DFT results

When Al substituting for Sn in AgSn2 (Fm-3m) (1 in 16) is calculated with r²SCAN, the a-axis lattice constant is 6.703 Å, the average distance from the impurity site to the 4 nearest atoms is 2.773 Å and the change in average atomic volume is -1.612 %. When the (100) surface of CaMnSi (P4/nmm) (3.9 Å film) is calculated with PBE, the magnetization M is 1.1 Bohr magnetons per atom. When a (100)-oriented surface of Pb$_2$Si$_3$C$_5$ (C2) (film thickness 7.5 Å) is calculated with HSE06@PBE, the calculated bandgap is 0.6 eV. We ran rSCAN on a neutral Te self-interstitial ($\mathrm{Te_{i}}$) in TiSnS$_3$Te (P3m1) (supercell of 24 atoms) and found that its electronic density of states near the Fermi level (within about 0.4 eV) is 0.331 states/eV per atom. When a (010) film of CaSb2 (about 9 Å thick) is calculated with LDA (remark: doubtful), the electronic density of states near the Fermi level (within about 0.2 eV) is 0.492 states/eV per atom. In the lab, TiSe (Pnma) shows a = 6.462, b = 3.494, c = 6.222 Å (X-ray diffraction, on the paper's own axes). When TiSe (titanium(II) selenide) (Pnma) is calculated with PBEsol, the a-axis lattice constant is 6.404 Å, the unit-cell edge length b is 3.409 Å, the cell length c is 6.174 Å, the mass per unit volume is 6.251 g/cm^3, the mean nearest-neighbour distance is 2.514 Å and the shortest nearest-neighbor distance is 2.514 Å. When Ba$_3$GeO$_5$ (I4/mcm) is calculated with SevenNet-l3i5 (machine-learned potential), the V/N is 18 Å³ per atom. We ran PBE on a (010)-oriented surface of CsYAg$_8$ (C2/m) (film thickness 4.7 Å) and found that its electronic density of states near the Fermi level (within about 0.2 eV) is 0.504 states/eV per atom. We ran PBEsol on a neutral Se-on-S antisite in CdZnSSe (Pmm2) (under +0.75% of biaxial strain in the (100) plane ({100} on the underlying tetragonal axes), 32-atom cell) and found that its average nearest-neighbor outward relaxation at the defect site is 0.090 Å and its maximum host-atom displacement is 0.096 Å. When a (001)-oriented surface of ZrTa$_2$C$_3$ (Immm) (film thickness 9.6 Å) is calculated with PET-OMAD-S (machine-learned potential), the surface formation energy is 4.1 J m⁻². We ran PBEsol on a neutral C antisite on the N site ($\mathrm{C_{N}}$) (site 2 of 2) in Ti$_4$CN$_3$ (R$\bar{3}$m) (32-atom supercell, elemental reference states) and found that its energy of formation is 1.8 eV. When ZnSnN$_2$ (zinc tin nitride) (P$\bar{6}$m2) is calculated with PBE (remark: doubtful), the electronic density of states near the Fermi level (within about 0.2 eV) is 0.117 states/eV per atom. When a (100)-oriented surface of FeCo$_2$Ni$_2$ (C2/m) (film thickness 7.1 Å) is calculated with PBE, the work function φ is 4.2 eV. When VNiSi (F$\bar{4}$3m) is calculated with MACE-MPA-0 (machine-learned potential), the formation enthalpy is -0.3 eV per atom. When a neutral missing N atom ($\mathrm{v_{N}}$) (next to 4 Sc and 2 Ti) in ScTiN$_2$ (Pmmn) (32-atom supercell, elemental reference states) is calculated with PBE, the energy of formation is 3.2 eV. When a (010)-oriented surface of NbVO$_5$ (Cm) (film thickness 5.6 Å) is calculated with SCAN, the electron affinity (EA) is 5.2 eV.